- orthorhombic ordered LaIn2.5Ga0.5 (No. 38): r²SCAN ρ × λ (worst axis) 39.8 ×10⁻¹⁶ Ω m²
- CsAgF5 (Immm): r²SCAN calculated bandgap energy 0.15 eV
- tetragonal Tl2MgSnSe4 (No. 121): r2SCAN+rVV10 pressure derivative of the band gap -89.3 meV/GPa, calculated hydrostatic deformation potential of the gap (dE_g/dlnV) 2.75 eV, calculated slope of the minimum direct gap vs. ln(V/V0) 2.75 eV, K 30.8 GPa
- cubic Cu6FeO8 (No. 225): r2SCAN+U wavelength of the dip in reflectivity 420 nm, reflectance R(λ_dip) 19 %
- monoclinic CsRbCdBr4 (No. 11): r2SCAN+rVV10 magnitude of the Rb quadrupole coupling constant 10.2 MHz, highest Rb NQR frequency 5.18 MHz, cadmium electric field gradient (Vzz) -2.31 ×10²¹ V/m², asymmetry parameter of the electric field gradient at Cd 0.45
- cubic Mn23C6 (No. 225): r²SCAN volume-normalised absorption cross-section of a small spherical particle in water over 400–700 nm 11 μm²/μm³, volume-normalised absorption cross-section of a small spherical particle in water over 700–1350 nm 3.7 μm²/μm³
- KAlF4 (P21/m): r²SCAN mean atoms-in-molecules (AIM) charge on K 0.91 e, mean atoms-in-molecules (AIM) charge on Al 2.65 e, mean atoms-in-molecules (AIM) charge on F -0.89 e
- monoclinic bismuth nickelate (BiNiO3) (No. 11): r2SCAN+U maximum integrated spin magnetization within an atomic sphere 1.65 Bohr magnetons, avg. spin splitting (VBM − 1 eV to VBM) 0.034 eV, average spin splitting in the lowest 1 eV of unoccupied states 0.027 eV, energy of the lowest competing magnetic order relative to the lowest altermagnetic order 10 meV per magnetic atom [measured: BiNiO3 (P-1): ordered moment 1.76 μB (for Ni, 5 K, neutron powder diffraction)]
- CsPbRhF6 (Imma): r²SCAN Rh 4d PDOS per atom integrated over occupied states 7.1, occupied Rh 4d band center relative to the valence band maximum -2.13 eV, F 2p PDOS per atom integrated over occupied states 5.6, occupied F 2p band center relative to the valence band maximum -4.19 eV
- Sr2La2CuMnO8 (P4/mmm): r2SCAN+U shortest Cu–O distance 1.93 Å, shortest Mn–O distance 1.93 Å, shortest La–O distance 2.35 Å, shortest Sr–O distance 2.43 Å
- monoclinic GeNb2O6 (No. 15): r²SCAN Ge 4s PDOS per atom integrated over occupied states 1.6, occupied Ge 4s band center relative to the valence band maximum -4.26 eV, Ge 4p PDOS per atom integrated over occupied states 1.1, occupied Ge 4p band center relative to the valence band maximum -3.23 eV, Nb 4d PDOS per atom integrated over occupied states 2.5, occupied Nb 4d band center relative to the valence band maximum -4.72 eV
- rhombohedral AgRuF6 (No. 148): r2SCAN shifted to the HSE06 gap zero-frequency electronic refractive index 2.08, electronic dielectric constant 4.33, n(589 nm) 4.18, Δn(λ → ∞) 0.128, refractive-index anisotropy at 589 nm 1.271, photon energy hν at the 1 per micron onset of direct absorption 2.01 eV